Computed values

monazite-type CePO4; RPBE; lattice constant a: 6.553 Å; lattice constant b: 7.194 Å; lattice constant c: 8.359 Å; cell angle β: 125.19 degrees; vs expt.: b = 7.025 Å (powder X-ray diffraction, on the paper's own axes)
NaMnF3 (Pnma); vdW-DF3-opt2; isotropic shear modulus: 26.3 GPa; isotropic Young's modulus: 69.6 GPa; isotropic Poisson's ratio: 0.322; elastic constant C11: 119 GPa; elastic constant C12: 45.4 GPa; elastic constant C13: 54.0 GPa
Au1 I3 Rb1 (C2/m, no. 12); BEEF-vdW; lattice constant a: 13.507 Å; lattice constant b: 8.108 Å; lattice constant c: 9.359 Å; cell angle β: 115.83 degrees; vs expt.: a = 13.447, b = 7.873, c = 8.767 Å (single crystal, 200 K, single-crystal X-ray diffraction, on the paper's own axes)
Ce1 K2 O8 P2 (I4_1/amd, no. 141); revTPSS; calculated least direct gap: 1.61 eV; vs expt.: Ce1 K2 O8 P2 (P21/c): band gap 2.46 eV (optical absorption)
α-Ge, structure from r2SCAN relaxation; G0W0@r2SCAN, plus r2SCAN's shift by spin-orbit coupling; calculated least direct gap: 0.68 eV
W (Im-3m, no. 229); rev-vdW-DF2; volume: 15.9 Å³ per atom; vs expt.: volume 15.85 Å³/atom (diffraction)
cubic Laves phase TaCo2; r2SCANh; formation energy: -0.04 eV per atom
AgAlTe2 (I-42d); rev-vdW-DF2; lattice constant a: 6.365 Å; lattice constant c: 12.153 Å; vs expt.: a = 6.3 Å (chalcopyrite, 300 K)
Mo3 O8 Zn2 (P6_3mc, no. 186); r²SCAN; formation energy: -2.00 eV per atom
cubic pyrochlore AgSbO3, structure from r2SCAN relaxation; DD-RSH-CAM with spin-orbit coupling; calculated band gap: 3.42 eV; vs expt.: band gap 2.3 eV (powder, spectroscopic ellipsometry)
orthorhombic CaCl2 (Pnnm); r2SCAN+D4; calculated band gap: 6.06 eV; vs expt.: band gap 10.5 eV (single crystal, XPS and quantum yield)
inverse Heusler Fe2CoGa; RPBE; formation energy: -0.13 eV per atom